Computed values

At the r2SCAN level, tetragonal MnPt7Ge2 (I4/mmm) shows a volume of 16.0 Å³ per atom. At the r2SCAN level, orthorhombic Ba3Zn4 (Cmcm) shows a volume of 30.9 Å³ per atom. At the r2SCAN level, triclinic Y6Bi17NiO36 (P1) shows a volume of 17.1 Å³ per atom. At the r2SCAN+D4 level, rhombohedral ScBr (R-3m) (no spin) shows a volume of 26.5 Å³ per atom. According to r2SCAN+rVV10, Y3GaC3 (Pmma) has a volume of 17.6 Å³ per atom. At the r2SCANh level, orthorhombic LaZn3As3 (Pnma) shows a volume of 21.4 Å³ per atom. In experiments on LaZn3As3 (Pnma), the volume is 21.41 Å³/atom (296 K, diffraction). At the r2SCAN+rVV10 level, BiSnSe2Br (Pnma) shows a volume of 30.8 Å³ per atom. According to r2SCAN, WNi3 (Pmmn) has a volume of 11.6 Å³ per atom. At the r2SCAN level, orthorhombic MgB2C2 (Pnnm) shows a volume of 9.2 Å³ per atom. According to HSE06+D3, monoclinic Cu2TeSe3 (P21) has a volume of 19.3 Å³ per atom. According to r2SCAN, rhombohedral Ni8P3 (R-3c) has a volume of 10.5 Å³ per atom. According to r2SCAN+rVV10, orthorhombic PdGeSb (Pbca) has a volume of 20.1 Å³ per atom.